Calculated properties

formula  symmetry  case  theory  remark  result  expt.
Al1 Hf3 N1  Cmcm, orthorhombic  W_Hf (15-fold site), site fraction 1/18  r²SCAN  -  lattice constant a 3.289 Å; cell length b 11.27 Å; lattice parameter c 8.826 Å; doped-site bond distance d_avg, averaged over the 2 nearest neighbours 2.229 Å; relative variation of the volume per atom -1.575 %  -
Cd2 Mg1 Se2 Te1  P3m1, trigonal  -  r²SCAN  -  lattice constant a 4.399 Å; lattice parameter c 10.76 Å  -
CdAs2  I4122  Nb substituting for Cd, 1 in 8  r²SCAN  -  lattice constant a 8.048 Å; lattice parameter c 4.629 Å; doped-site bond distance d_avg, averaged over the 4 nearest neighbours 2.601 Å; relative variation of the volume per atom -1.745 %  -
ScCoZn  P31m  -  PBEsol  -  lattice constant a 6.568 Å; lattice parameter c 3.557 Å  -
Mo1 V1  Pm3̄m, cubic  -  r²SCAN  -  lattice constant a 3.057 Å  -
Cu1 Pt1 Sc1  I4mm, tetragonal  -  r²SCAN  -  lattice constant a 3.390 Å; lattice parameter c 8.354 Å; density ρ 10.50 g/cm³; average nearest-neighbor distance 2.733 Å; minimum interatomic distance 2.725 Å  -
Sc1 Zn2  P6̄2m, hexagonal  Mg_Sc, site fraction 1/9  r²SCAN  -  lattice constant a 7.059 Å; lattice parameter c 3.536 Å; doped-site bond distance d_avg, averaged over the 11 nearest neighbours 2.925 Å; relative variation of the volume per atom -0.298 %  -
Ta2RuCN2  Pm  -  r²SCAN  -  lattice constant a 5.042 Å; cell length b 2.925 Å; lattice parameter c 5.269 Å; density ρ 12.08 g/cm³; average nearest-neighbor distance 2.025 Å; avg. distance from Ru to its 6 NNs 2.222 Å  -
CoNi3Cu2Al6  Amm2  -  PBEsol  -  lattice constant a 2.867 Å; cell length b 5.811 Å; lattice parameter c 17.27 Å  -
ordered Ba₀.₅Sr₀.₅Cd  R3m, rhombohedral  -  r²SCAN  -  lattice constant a 5.019 Å; lattice parameter c 23.45 Å; density ρ 4.380 g/cm³; average nearest-neighbor distance 3.224 Å; avg. distance from Ba to its 7 NNs 3.703 Å  -
Zr3Ti3Ge2P  P-62m  -  r²SCAN  -  lattice constant a 6.976 Å; lattice parameter c 3.742 Å  -
Nb3Ru4Ga  R-3m  Pd substituting for Ru (next to 3 Ga, 5 Nb and 6 Ru), 25% Pd  r²SCAN  -  lattice constant a 4.384 Å; lattice parameter c 22.39 Å; doped-site bond distance d_avg, averaged over the 14 nearest neighbours 2.930 Å; relative variation of the volume per atom 2.432 %  -
B4 In1 P5  Imm2, orthorhombic  -  r²SCAN  -  lattice constant a 3.342 Å; cell length b 17.17 Å; lattice parameter c 4.832 Å  -
Al1 As1 Ga5 P5  P3m1, trigonal  -  r²SCAN  -  lattice constant a 3.870 Å; lattice parameter c 19.15 Å  -
In5P2As3  C2  Si substituting for P, 1 in 6  r²SCAN  -  lattice constant a 13.54 Å; cell length b 6.001 Å; lattice parameter c 9.576 Å; doped-site bond distance d_avg, averaged over the 4 nearest neighbours 2.568 Å; relative variation of the volume per atom 0.514 %  -
Ga3 La2 Pd1 Pt4  C222, orthorhombic  Ge_Ga (8-fold site), site fraction 1/9  r²SCAN  doubtful: the cells may differ in a second way, such as a distortion that only some of them made, so their differences needn't come from the stated change  lattice constant a 5.740 Å; cell length b 6.384 Å; lattice parameter c 10.65 Å; doped-site bond distance d_avg, averaged over the 8 nearest neighbours 2.842 Å; relative variation of the volume per atom 0.477 %  -
B2 RuAl  Pm-3m  -  r²SCAN  -  lattice constant a 2.983 Å; density ρ 8.013 g/cm³; average nearest-neighbor distance 2.583 Å; avg. distance from Ru to its 8 NNs 2.583 Å  a = 2.992 Å (diffraction), density = 7.95 g/cm³ (B2)
Al1 Li1 O6 Si2  C222, orthorhombic  Hg_Al, site fraction 1/4  HSE06  -  lattice constant a 5.273 Å; cell length b 9.365 Å; lattice parameter c 5.368 Å; doped-site bond distance d_avg, averaged over the 4 nearest neighbours 2.131 Å; relative variation of the volume per atom 1.762 %  -
ordered AlTeBr₀.₅I₀.₅  Cm, monoclinic  Bi_Te (site 1 of 2), site fraction 1/12  r²SCAN+D3(BJ)  -  lattice constant a 15.60 Å; cell length b 4.046 Å; lattice parameter c 7.368 Å; doped-site bond distance d_avg, averaged over the 3 nearest neighbours 2.784 Å; relative variation of the volume per atom -0.312 %  -
Ga2 Mg1 Nb1  P4/mmm, tetragonal  Al_Mg, site fraction 1/8  r²SCAN  -  lattice constant a 4.097 Å; lattice parameter c 3.902 Å; doped-site bond distance d_avg, averaged over the 12 nearest neighbours 2.814 Å; relative variation of the volume per atom -0.495 %  -
α-copper(II) orthovanadate  P1̄, triclinic  -  PBEsol  -  lattice constant a 5.101 Å; cell length b 5.308 Å; lattice parameter c 6.546 Å  a = 5.18 Å (X-ray diffraction, on the paper's own axes)
Cd1 Mg2 S6 Zn3  Cm, monoclinic  -  HSE06  -  lattice constant a 20.61 Å; cell length b 3.943 Å; lattice parameter c 6.420 Å  -
Mo2 Nb1 Re1 S8  Imm2, orthorhombic  -  r²SCAN+D3(BJ)  -  lattice constant a 3.182 Å; cell length b 24.74 Å; lattice parameter c 5.512 Å  -
dipalladium silicide  P31m, trigonal  Cu_Pd (4-fold site), site fraction 1/18  r²SCAN  -  lattice constant a 6.463 Å; lattice parameter c 3.479 Å; doped-site bond distance d_avg, averaged over the 4 nearest neighbours 2.438 Å; relative variation of the volume per atom -0.704 %  -
Li2H2Zn2C2SeO7  Cm  far pair  HSE06  -  lattice constant a 11.08 Å; cell length b 6.887 Å; lattice parameter c 11.54 Å; minimum Se–Se separation 4.355 Å  -
spinel zinc gallium oxide  Fd3̄m, cubic  Rh_Zn, 12.5% Rh doping  HSE06  -  lattice constant a 8.364 Å; doped-site bond distance d_avg, averaged over the 4 nearest neighbours 2.086 Å; relative variation of the volume per atom 1.020 %  -
Cs3 Ga1 P2  P2₁/c, monoclinic  -  r²SCAN  -  lattice constant a 11.23 Å; cell length b 8.745 Å; lattice parameter c 19.07 Å; lattice angle β of the conventional cell 99.64 deg  a = 11.173, b = 8.661, c = 18.939 Å (diffraction, on the paper's own axes)
S1 Se3 Te2 Zr3  P3m1, trigonal  -  r²SCAN+D3(BJ)  -  lattice constant a 3.823 Å; lattice parameter c 19.05 Å  -
Au1 Cu4 Er1  F4̄3m, cubic  Zn_Cu, 25% Zn doping  PBEsol  -  lattice constant a 7.058 Å; doped-site bond distance d_avg, averaged over the 6 nearest neighbours 2.493 Å; relative variation of the volume per atom 2.310 %  -
stannite-type copper zinc tin sulphide  -  Mn_Cu, site fraction 1/8  r²SCAN  -  lattice constant a 5.450 Å; lattice parameter c 10.90 Å; doped-site bond distance d_avg, averaged over the 4 nearest neighbours 2.397 Å; relative variation of the volume per atom 2.200 %  -
Zr₃AlC₂ MAX phase  -  Sc_Zr (3-fold site), 16.7% Sc doping  r²SCAN  -  lattice constant a 3.328 Å; lattice parameter c 20.07 Å; doped-site bond distance d_avg, averaged over the 3 nearest neighbours 2.273 Å; relative variation of the volume per atom 0.237 %  -
Ag1 B1 Pt2  P2₁/m, monoclinic  Zn_Ag, site fraction 1/8  r²SCAN  -  lattice constant a 2.871 Å; cell length b 5.587 Å; lattice parameter c 7.007 Å; doped-site bond distance d_avg, averaged over the 13 nearest neighbours 2.895 Å; relative variation of the volume per atom -0.756 %  -